Calculated properties

Calculations on Co<sub>3</sub>Ni<sub>2</sub>Ru (Amm2) with GGA-PBEsol yield a net spin moment of 0.95 μB/atom.

Calculations on CsCl-type cobalt monosilicide (Pm-3m) ((001) plane strained biaxially by -1.5%) with GW (G₀W₀@PBEsol) yield a theoretical electronic band gap of 0.00 eV.

With PET-OMat-S (machine-learned potential), we obtain for Ta5Fe4Co (P4/mmm) a single-crystal elastic constant C44 of 63.18 GPa, a VRH Poisson's ratio of 0.366, a longitudinal wave speed c<sub>L</sub> in a polycrystal of 4.588 km s⁻¹, a transverse acoustic velocity v<sub>T</sub> in polycrystalline form of 2.111 km s⁻¹ and an elastic-constant Debye temperature T<sub>D</sub> of 291.1 K.

Calculations on Co<sub>2</sub>PdPt (P4/mmm) (ferromagnetic (100) sheets with alternating magnetization) with DFT-LDA yield a density of electronic states g(E) within roughly 0.4 eV on either side of the Fermi level of 1.669 states/eV per atom and a largest local magnetic moment (spin contribution) of 1.649 Bohr magnetons.

Calculations on Ir<sub>2</sub>La<sub>9</sub>Sn<sub>3</sub> (P-3m1) with vdW-DF-cx yield a theoretical electronic band gap of 0.00 eV.

Calculations on Bi<sub>2</sub>NbSi<sub>2</sub>Zr (P4mm) (+2.4% strain along [001], no Poisson relaxation) with vdW-DF-cx (remark: doubtful) yield a density of electronic states g(E) within roughly 0.2 eV on either side of the Fermi level of 0.315 states/eV per atom.

Calculations on AsGeSe (Pnna) ((001) plane strained biaxially by +0.75%) with r2SCAN+D3(BJ) yield a lattice constant a of 5.120 Å, a cell length b of 10.26 Å, a unit-cell edge length c of 11.80 Å, a density of 4.856 g/cm3, a mean NN distance of 2.398 Å and a smallest first-neighbour distance of germanium of 2.360 Å. In experiments on AsGeSe (Pnna), a = 5.062, b = 10.117, c = 11.687 Å (diffraction, on the paper's own axes). In experiments on unstrained AsGeSe (Pnna), the density is 5.03 g/cm³ (X-ray density, X-ray diffraction).

With rVV10, we obtain for C<sub>22</sub>H<sub>24</sub>Se<sub>4</sub> (P-1) (at the lattice parameters of C<sub>22</sub>H<sub>24</sub>S<sub>4</sub>) a lowest zone-center optical phonon frequency (negative if imaginary) of -26.17 cm-1.

With GGA-PBEsol, we obtain for CuMnZn<sub>6</sub> (P4/mmm) a net spin moment of 0.38 μB/atom.

With HSE06 hybrid DFT, we obtain for Au<sub>2</sub>GdLi (Fm-3m) a net spin moment of 1.86 μB/atom.

With HSE06 hybrid DFT, we obtain for BaAl4O7 (C2/c) (+2.4% uniaxial strain along [001]) a theoretical electronic band gap of 5.55 eV.

Calculations on AgAlGeSe<sub>4</sub> (I-4) with GGA-PBEsol yield a heat of formation of -0.44 eV atom⁻¹.